Computed values

When BeSO4 in Cc is calculated with HSE06 hybrid DFT, the calculated energy gap is 8.90 eV.

When VRhO4 in Pnc2, #30 is calculated with HSE06 hybrid DFT, the calculated energy gap is 1.30 eV.

We ran r2SCAN meta-GGA on Eu2ReC3H in Immm, #71 and found that its calculated energy gap is 0.00 eV.

We ran r²SCAN+rVV10 on Co2ZrSe2I4 in P-3m1 and found that its calculated energy gap is 0.70 eV.

When CaCO3 in Pna2_1, #33 is calculated with HSE06 hybrid DFT, the calculated energy gap is 7.06 eV.

When RuTi2Zr in P4/nmm, #129 is calculated with DFT (PBEsol), the calculated energy gap is 0.00 eV.

When TiFeLiO4 in Imma, #74 is calculated with HSE06 hybrid DFT, the calculated energy gap is 3.12 eV.

When ScBiCl6 in P-6, #174 is calculated with HSE06 hybrid DFT, the calculated energy gap is 3.76 eV.

When CuNi2F6 in P42/mnm is calculated with HSE06 hybrid DFT, the calculated energy gap is 3.93 eV.

We ran HSE06 hybrid DFT on rock-salt CaSe in Fm-3m and found that its calculated energy gap is 2.96 eV. As measured, it has a band gap of 3.85 eV.

We ran HSE06 hybrid DFT on SnAg2K2Se4 in P2/c, #13 and found that its calculated energy gap is 1.79 eV. As measured, SnAg2K2Se4 (monoclinic) has a band gap of 1.8 eV (single crystal).

When LiCoO2 in C2/m is calculated with HSE06 hybrid DFT, the calculated energy gap is 3.17 eV.

When AuCs in Pnma, #62 is calculated with HSE06 hybrid DFT, the calculated energy gap is 0.85 eV. In the lab, AuCs (Pm-3m) shows an optical gap of 2.6 eV (optical absorption).

When GaBr in Cmcm, #63 is calculated with r²SCAN+rVV10, the calculated energy gap is 1.35 eV.

When Sr2CmTaO6 in P2_1/c, #14 is calculated with HSE06 hybrid DFT, the calculated energy gap is 4.51 eV.

When ScNaK2As2 in Ibam, #72 is calculated with HSEsol, the calculated energy gap is 1.88 eV.

We ran r²SCANh on InTlS2 in Cmc2_1, #36 and found that its calculated energy gap is 2.80 eV. Experiment gives InTlS2 (C2/c) a band gap of 2.2 eV (indirect).

When FeLiN in Pnma, #62 is calculated with r²SCAN+rVV10, the calculated energy gap is 0.35 eV.

We ran an optimally tuned hybrid on MgLiF3 in R3c, #161 and found that its calculated energy gap is 13.80 eV.

When HgTl2Sb2Te5 in R3m, #160 is calculated with HSE06 hybrid DFT, the calculated energy gap is 0.82 eV.

When AgI in Fm-3m, #225 is calculated with HSEsol, the calculated energy gap is 1.56 eV. Measurements on AgI (P63mc) find a band gap of 2.8 eV.

When CuYTl2Te3 in P6_3/mmc, #194 is calculated with r²SCAN+rVV10, the calculated energy gap is 0.63 eV.

When HfTlCsO3 in Cmcm, #63 is calculated with DD-r²SCANH with spin-orbit coupling, the calculated energy gap is 5.07 eV.

We ran r2SCAN meta-GGA on PbSc2 in Pnma, #62 and found that its calculated energy gap is 0.00 eV.

When Ti2In2O5 in C2/m, #12 is calculated with HSE06 hybrid DFT, the calculated energy gap is 0.81 eV.

When WCd2MgO6 in R3, #146 is calculated with r²SCANh, the calculated energy gap is 3.61 eV.

When V2Na2OS2 in I4/mmm, #139 is calculated with r²SCAN+rVV10, the calculated energy gap is 0.86 eV.

When La4CaON4 in Imm2, #44 is calculated with HSE06 hybrid DFT, the calculated energy gap is 1.54 eV.

When CsCuWSe4 in P4/n is calculated with HSE06 hybrid DFT, the calculated energy gap is 1.89 eV.

When KCN in R3m is calculated with HSE06 hybrid DFT, the calculated energy gap is 7.23 eV.

We ran HSE06 hybrid DFT on CuAcCl4 in P-6, #174 and found that its calculated energy gap is 3.39 eV.

When PdSb2 in I4/mmm, #139 is calculated with r2SCAN meta-GGA, the calculated energy gap is 0.00 eV. As measured, PdSb2 (Pa-3) has a band gap of 0 eV (a metal, no gap).